Calculated properties

According to HSEsol, tetragonal HfVN<sub>2</sub> in #123 has a largest atomic spin magnetic moment of 1.773 μ_B.
According to r2SCAN, CdMnO2 in R-3m (+2.4% biaxial strain in the (0001) plane, other dimensions held) has a largest atomic spin magnetic moment of 4.529 μ_B.
At the PBE level, rhombohedral CdMnSe<sub>2</sub> in #160 (remark: not the ground state) shows a largest atomic spin magnetic moment of 4.335 μ_B.
According to PBE+U, rhombohedral scandium chromite in #161 (spin-polarized, FM) has a largest atomic spin magnetic moment of 2.465 μ_B. Experimentally, ScCrO3 (Pnma) has an ordered moment of 2.7 μB (for Cr, 1.5 K, neutron powder diffraction).